Simulation summary

According to revPBE+SOC, Ni3Cu3Sn2 (#6) (uniaxially strained by -2% along [100]) has a mean density of states in a window of roughly ±0.2 eV centred on E_F of 0.494 states/eV per atom. At the PBEsol level, TaNb3S8 (P2/m) shows a cell volume per atom of 19.0 Å³/atom. At the PBEsol level, lead zirconate titanate 50/50 (#225) shows a mass density of 8.271 g/cm3, an average nearest-neighbor distance ⟨d_NN⟩ of 2.145 Å, a cell length a of 8.049 Å and an avg. NN distance at the Pb site (12 neighbors) of 2.846 Å. According to PBEsol, Mn3Fe3GaGe (#99) (+2.25% equibiaxial strain in (001), other strain components zero) has a calculated energy band gap of 0.00 eV. According to rev-vdW-DF2, O3-NaScO2 (#166) ((0001) in-plane biaxial strain of +3%) has a cell volume per atom of 12.3 Å³/atom. In the lab, unstrained NaScO2 (R-3m) shows a volume of 11.77 Å³/atom (diffraction). At the PBEsol level, Mg2Pb3S4Se (#44) shows a cell length a of 3.956 Å, a b lattice parameter of 5.777 Å, a c-axis lattice parameter of 20.25 Å, a mass density of 6.297 g/cm3 and an average nearest-neighbor distance ⟨d_NN⟩ of 2.737 Å. At the rigid-ion Morse (force field) level, Ba2ZrSnO6 (#123) ((110) in-plane biaxial strain of -1.2%) shows a total energy per atom referenced to zero strain of 4.787 meV/atom and a mean in-plane stress (negative in compression) of -4.554 GPa. At the rev-vdW-DF2 level, CdSnGe2O4 (#8) (keeping the MgSnGe2O4 lattice) shows a calculated energy band gap of 1.06 eV. According to PBE, trilithium tantalate (#31) (under uniaxial strain of +1% in the [001] direction, other dimensions fixed) has a calculated E_g (direct) of 5.582 eV. In experiments on unstrained Li3TaO4 (alloy, Fm-3m), the smallest direct gap is 4.95 eV (diffuse reflectance). At the PBE level, B2 CoFe (Pm-3m) shows a magnetization M of 2.27 μB per atom. Measurements on it find a saturation moment per atom of 2.4 μB (nearly complete atomic order). According to PBE+U, SrPbTi2O6 (#107) (remark: doubtful) has a m_e* of 0.79 m_0. At the HSE06@PBE level, Na3NbO8 (#121) ((001) in-plane biaxial strain of +2%) shows a calculated E_g (direct) of 5.075 eV. At the r²SCAN level, Ti2N2O (#36) shows a G_VRH of 31.01 GPa, a modulus of elasticity (Hill average) of 83.97 GPa, a VRH Poisson's ratio of 0.354, a longitudinal sound velocity v_l (polycrystalline) of 6.954 km s⁻¹ and a polycrystalline transverse sound velocity of 3.306 km s⁻¹. According to rSCAN, Li2TaNbO6 (#5) (uniaxially strained by +2% along [001]) has a m_e* of 2.75 m_0. According to r2SCAN+D3(BJ), MoReSe4 (Cm) has a mass density of 8.139 g/cm3, an average nearest-neighbor distance ⟨d_NN⟩ of 2.504 Å, a cell length a of 13.16 Å, a b lattice parameter of 3.263 Å, a c-axis lattice parameter of 5.749 Å and a conventional unit cell angle β of 98.67 deg. At the PW91 level, GaAlB2N4 (Cm) (Cm order with 46% unlike pairs) shows a calculated energy band gap of 3.89 eV.